Calculated properties

We ran PBE on CaNi$_{4}$S$_{8}$ in R-3m (remark: not the ground state) and found that its crystal density is 3.359 g/cm^3, its average nearest-neighbor distance ⟨d$_{NN}$⟩ is 2.328 angstrom, its length of lattice vector a is 6.791 angstrom, its unit-cell edge length c is 19.73 angstrom and its average Ca-site bond length (6 nearest neighbors) is 2.840 angstrom.
We ran r2SCAN on hafnium monosilicide in Cmmm and found that its atomic volume is 17.5 Å3/atom. When HfSi (Pnma) is measured, the volume is 16.97 Å³/atom (diffraction).
When chromium(II) selenide in F-43m is calculated with PBEsol, the DOS within ~0.2 eV of E$_{F}$ is 0.659 states/eV per atom, the mean Fermi velocity ⟨v$_{F}$⟩ is 4.396 10⁵ m/s, the spin polarisation near the Fermi level is 98.67 %, the max. atomic spin moment m$_{s}$ is 3.730 μ_B and the total energy with respect to the NiAs structure type is 218.7 meV per atom. In experiments on CrSe (P63/mmc), the ordered moment is 2.9 μB (powder, for Cr, in the basal plane, neutron diffraction).
When ordered HfSn$_{0.5}$Ge$_{0.5}$O$_{4}$ in Cmmm ((010)-plane biaxial strain: -1.5%) is calculated with r2SCAN, the conduction-band effective mass is 0.40 m_e.
We ran PBE on CdInAlO$_{4}$ in R3m and found that its minimum optical phonon frequency ω$_{min}$ at the Γ point (imaginary modes negative) is 69.61 cm-1.
We ran PET-OMAD-S (machine-learned potential) on BiSb$_{3}$SeTe$_{5}$ in Imm2 and found that its G$_{Hill}$ is 10.50 GPa and its isotropic Young's modulus in the Voigt–Reuss–Hill (VRH) scheme is 29.31 GPa.
When indium arsenide is calculated with B3PW91, the calculated band-gap energy is 0.30 eV. When it is measured, the band gap is 0.36 eV (cubic, 300 K).
When H$_{2}$CdGeO$_{4}$ in Pm ((001)-plane biaxial strain: -1%) is calculated with PBEsol, the directionally averaged hole effective mass (harmonic mean) is 1.528 m_e, the E$_{strained}$ − E$_{unstrained}$ is 1.517 meV per atom and the average in-plane stress (tensile positive) is -2.365 GPa.